At the MACE-MPA-0 (machine-learned potential) level, CsTlNb₂O₇ in P4/mmm (remark: without LO-TO splitting) shows a highest phonon wavenumber at q = 0 (without LO–TO splitting) of 869 cm^-1.
At the GGA-PBEsol level, Na₃BiO₄ in Cmmm (under biaxial strain of -2.4% in the (001) plane, other dimensions fixed) (remark: without LO-TO splitting) shows a highest phonon wavenumber at q = 0 (without LO–TO splitting) of 568 cm^-1.
According to SevenNet-0 (machine-learned potential), CsKOs₄O₁₂ in I4̄m2 (remark: doubtful; without LO-TO splitting) has a highest phonon wavenumber at q = 0 (without LO–TO splitting) of 667 cm^-1.
At the GGA-PBE level, hexagonal-diamond Ge in P63/mmc (remark: without LO-TO splitting) shows a highest phonon wavenumber at q = 0 (without LO–TO splitting) of 278 cm^-1. In experiments on it, the highest zone-centre phonon is 299 cm⁻¹ (4-layer polytype, powder, Raman).
According to MACE-MPA-0 (machine-learned potential), CaZnZr₂O₆ in P4/mmm (remark: without LO-TO splitting) has a highest phonon wavenumber at q = 0 (without LO–TO splitting) of 748 cm^-1.
According to MACE-MPA-0+D3(BJ) (machine-learned potential), ordered Hg₀.₅Zn₀.₅S in P3m1 (remark: without LO-TO splitting) has a highest phonon wavenumber at q = 0 (without LO–TO splitting) of 321 cm^-1.
According to GGA-PBE, titanium monosilicide in Cmmm (-1.2% (100) biaxial strain) (remark: without LO-TO splitting) has a highest phonon wavenumber at q = 0 (without LO–TO splitting) of 362 cm^-1.
According to SevenNet-0 (machine-learned potential), L10 NiPt in P4/mmm (remark: without LO-TO splitting) has a highest phonon wavenumber at q = 0 (without LO–TO splitting) of 221 cm^-1.
At the MACE-MPA-0 (machine-learned potential) level, Sc₂Ru₂AsP in P6̄ (remark: without LO-TO splitting) shows a highest phonon wavenumber at q = 0 (without LO–TO splitting) of 286 cm^-1.
At the GGA-PBE level, ordered Si₀.₅Ge₀.₅ in Fm3̄m (remark: without LO-TO splitting) shows a highest phonon wavenumber at q = 0 (without LO–TO splitting) of 192 cm^-1. Experimentally, Si0.5Ge0.5 (diamond-type random alloy, Fd-3m) has a highest zone-centre phonon of 490 cm⁻¹ (film, 300 K, Raman scattering).
According to PET-OMat-S (machine-learned potential), anti-K2NiF4-type Ca₄Sb₂O (-2% (001) biaxial strain) (remark: without LO-TO splitting) has a highest phonon wavenumber at q = 0 (without LO–TO splitting) of 369 cm^-1.
At the PBE+D3(BJ) level, rhombohedral tungsten disulfide (remark: without LO-TO splitting) shows a highest phonon wavenumber at q = 0 (without LO–TO splitting) of 431 cm^-1. In experiments on WS2 (P63/mmc), the highest zone-centre phonon is 438.3 cm⁻¹ (powder, 300 K, infrared reflectance).
According to r²SCAN, TaWGe₂ in P4/mmm (remark: without LO-TO splitting) has a highest phonon wavenumber at q = 0 (without LO–TO splitting) of 260 cm^-1.
At the revPBE+D3(BJ) level, a 2D sheet of gallium(II) sulfide (uniaxial strain of +1.6% in the sheet plane, transverse to the shortest primitive vector, no Poisson relaxation) (remark: without LO-TO splitting) shows a highest phonon wavenumber at q = 0 (without LO–TO splitting) of 365 cm^-1.
According to GGA-PBEsol, CdHgSeTe in R3m (on the lattice of MgHgSeTe) (remark: without LO-TO splitting) has a highest phonon wavenumber at q = 0 (without LO–TO splitting) of 169 cm^-1.
According to MACE-MPA-0 (machine-learned potential), ZrTa₂ in Fd3̄m (remark: without LO-TO splitting) has a highest phonon wavenumber at q = 0 (without LO–TO splitting) of 108 cm^-1.